DFT results

Calculations on monoclinic Ni3Np2As4 in Pm with r²SCAN yield a maximum on-site magnetic moment of 3.68 μ_B, a net magnetization of 0.01 T, a magnitude of the spin polarization at the Fermi level of 15 % and a lowest energy among non-FM spin configurations, referenced to FM of -21 meV per magnetic atom. Calculations on tetragonal WBeO4 in I-4 with rev-vdW-DF2 yield a volume of 19.4 Å³/atom. Calculations on Si: silicon with 1 C, 1 O and 2 Si added, structure 06d617 with our DFT code (PBEsol) yield an energy relative to the initial configuration of -0.20 eV. Calculations on orthorhombic HfNF in Fddd with r²SCAN yield a B0 of 201 GPa. Calculations on Cu2TiF6 in P-31m with r²SCAN+rVV10 yield a net magnetization of 0.00 μB/atom. With r²SCAN, we obtain for TaPd2 in Immm a net magnetization of 0.00 μB/atom. Calculations on monoclinic Tl5P3O10 in C2 with HSE yield a calculated minimum direct band gap of 4.45 eV. With r²SCAN+rVV10, we obtain for monoclinic TaLi4O4F in C2/m a formation energy from the elements of -2.81 eV atom⁻¹. With r²SCAN, we obtain for cubic Sn3Rh3Ge4 in Im-3m a volume of 18.2 Å³/atom. Calculations on the (001) facet of tetragonal Be4PtNi5 in P4/nmm (non-spin-polarized) with GGA-PBE yield a surface energy of 1.50 J m-2. With r²SCAN+rVV10, we obtain for BaLuInO4 in Pnma a formation energy from the elements of -2.94 eV atom⁻¹. Calculations on tetragonal Pd4BaCsAs4 in P4/mmm with r²SCAN yield a ρ_calc of 6.81 g cm⁻³, an atomisation energy per atom of 3.71 eV atom⁻¹ and a N(EF) of 0.649 per eV per atom. With VASP (PBE, half hole), we obtain for Cl–Si–O–Si(NH)(NH)–Br dimers at +2% strain an oxygen 1s binding-energy shift ΔEB of -0.69 eV and a Si 2p core-level shift of the right atom of 2.55 eV. Calculations on orthorhombic AlGaS3 in Cmc2_1 with r²SCAN+rVV10 yield a net magnetization of 0.00 μB/atom. Calculations on orthorhombic InLuS3 in Cmc2_1 with r²SCAN yield a ρ_calc of 5.00 g cm⁻³, a formation energy with respect to competing phases of 31 meV per atom and an atomisation energy per atom of 4.63 eV atom⁻¹. Calculations on the (0001) facet of hexagonal AlZn in P6_3/mmc with RPBE yield a RPBE adsorption energy of Cl of -0.56 eV, a ΔE_OH* (RPBE) of 0.17 eV and a difference in adsorption energy (Cl minus OH) calculated with the RPBE functional of -0.73 eV. With r²SCAN+rVV10, we obtain for monoclinic Cd3HgLi8Cl16 in P2/m a formation energy from the elements of -1.75 eV atom⁻¹. Calculations on SiGe:Ga (5% Ge, N_Ga = 10^15.4 cm⁻³, T_growth = 700 °C) with VASP (PBEsol with hybrid band edges) yield a log10 of the free hole concentration p in cm⁻³ of 15.40 and a supersaturation expressed as a chemical potential difference of -0.876 eV. With HSE, we obtain for orthorhombic ZnHg2BaS4 in I222 a calculated electronic band gap of 2.07 eV. Calculations on CaNi2B2 in I4/mmm with r²SCAN yield a ρ_calc of 4.82 g cm⁻³, an atomisation energy per atom of 5.05 eV atom⁻¹ and a N(EF) of 0.414 per eV per atom. Calculations on InP:Cd (N_Cd = 1×10¹⁵ cm⁻³, ε = +0.53%) with VASP (PBEsol) (remark: the next with an even envelope) yield an energy separation to the next level of 21.8 meV. With r²SCAN+rVV10, we obtain for the (0001) facet of trigonal CaO2H2 in P-3m1 an E_vac − E_VBM of 5.11 eV. Calculations on C in Al8Ga28N36 with VASP (PBE+U) yield a defect level above the VBM of 1.021 eV, a h⁺ capture barrier of 0.231 eV, a base-10 logarithm of the hole capture coefficient of -7.13 cm³/s and a DLTS peak temperature Tm of 468 K. Calculations on triclinic (NH4)2Zn2P6O18·8H2O in P-1 with an optimally tuned hybrid (PBE-based, with a spin-orbit correction) yield a calculated energy difference ΔEg between the smallest direct and fundamental band gaps using the optimally tuned (OT) hybrid of 0.06 eV. Calculations on cubic MgTh in Pm-3m with r²SCAN yield a ρ_calc of 7.45 g cm⁻³, a formation energy with respect to competing phases of 100 meV per atom, an atomisation energy per atom of 3.73 eV atom⁻¹ and a N(EF) of 0.74 per eV per atom. With GGA-PBEsol, we obtain for the TiN gate on the HfO2/SiO2 dielectric bilayer (2.2 nm/0.7 nm) with 1 cap-plane scandium, 4 contact-plane tungsten and 2 second-plane oxygen atoms an ideal work of adhesion of 4.46 J m-2. Calculations on cubic Pt2Mg in Fd-3m with LDA yield a formation energy from the elements of -0.52 eV atom⁻¹. With GGA-PBE, we obtain for trigonal ZnCuTe2 in P3m1 a net magnetization of 0.00 μB/atom. With r²SCAN, we obtain for tetragonal Ni2ErAs2 in I4/mmm a volume of 15.6 Å³/atom. Calculations on orthorhombic Sr2BN2F in Pnma with PBEsol ΔSCF yield a Stokes shift ΔS for Ce³⁺ ions of 0.51 eV. Calculations on diamond (111) terminated with ⅓ ML each of H, NH2 and OLi with VASP (HSE06) yield an electron affinity of -3.54 eV. Experimentally, MgO (Fm-3m) has a formation enthalpy of -601.7 kJ/mol (298 K, Kubaschewski thermochemical tables). Calculations on MgO in Fm-3m with r²SCAN yield a formation energy from the elements of -2.97 eV atom⁻¹.